DFT results

Within DFT-PBEsol, Au2CdSiSe2STe in Cm (remark: doubtful: the gap is so narrow that the bands may be crossed or inverted) is found to have a calculated energy gap of 0.14 eV.
Within DFT-HSE06, Zr<sub>2</sub>HfN<sub>3</sub> in Immm is found to have a ΔE<sub>f</sub> of -1.83 eV atom⁻¹.
Experimentally, unstrained LuTaO4 (M'-type fergusonite, P2/a, P2/c) has a static permittivity of 16.2 (ceramic, 300 K, infrared reflectivity fit). M'-lutetium orthotantalate ((100) biaxial strain, ε = -1.2%) was studied in DFT-PBEsol, where its static relative permittivity equals 17.5.
In the lab, unstrained LuVO4 (I41/amd) shows a band gap of 3.8 eV (single crystal). scheelite lutetium vanadate (+1% (110) biaxial strain, out-of-plane dimension fixed) was studied in mBEEF, where its calculated energy gap equals 2.86 eV.
SnGe<sub>3</sub>Se<sub>2</sub>Te<sub>2</sub> in Cm was studied in DFT (LDA) (remark: doubtful: it includes the strain energy of another functional's geometry), where its ΔE<sub>f</sub> equals -0.20 eV atom⁻¹.
Within DFT-PBEsol, NaNbO<sub>2</sub> in R3m is found to have a directionally averaged long-wavelength refractive index of 2.814.
CdSiPBi in I2<sub>1</sub>2<sub>1</sub>2<sub>1</sub> (+2.4% [010] uniaxial strain, lateral dimensions fixed) was studied in DFT-PBEsol, where its strain energy per atom equals 3.870 meV per atom and its uniaxial stress (tension positive) equals 1.943 GPa.
Within rMS-RPBEl, HfIrPdIn in F-43m is found to have a DOS near E<sub>F</sub> (about ±0.2 eV) of 0.554 states/eV per atom and a Fermi-surface average of v<sub>F</sub> of 4.999 10⁵ m/s.
Cd<sub>4</sub>ZnSe<sub>5</sub> in I-4m2 was studied in Stillinger-Weber (force field) (remark: without LO-TO splitting), where its highest optical phonon frequency at Γ equals 306 cm-1.
Al<sub>5</sub>Sb<sub>3</sub>As<sub>2</sub> in Cm was studied in DD-RSH-CAM, where its calculated lowest direct bandgap equals 1.993 eV.
Within SG4, TaRh<sub>5</sub> in Cmmm is found to have a DOS near E<sub>F</sub> (about ±0.2 eV) of 0.812 states/eV per atom.
Within DFT-PBEsol, LaCuSi in I-4m2 is found to have a ΔE<sub>f</sub> of -0.57 eV atom⁻¹.
Within DFT-PBEsol, SnCd<sub>2</sub>SSe<sub>2</sub> in P3m1 is found to have a wavenumber of the lowest-lying optical phonon at the Brillouin zone centre (negative if imaginary) of 60.08 cm-1.
Within DFT-r2SCAN, LaGaAl in P-6m2 is found to have a bulk resistivity × MFP, basal plane of 16.68 10⁻¹⁶ Ω m² and a bulk resistivity × MFP, c direction of 21.90 10⁻¹⁶ Ω m².
Within Stillinger-Weber (force field), Zn<sub>2</sub>SeTe in P3m1 is found to have a mean atomic volume of 25.6 Å³/atom.
InGaB<sub>2</sub>Sb<sub>4</sub> in Amm2 was studied in HISS, where its bulk modulus B<sub>0</sub> equals 75 GPa.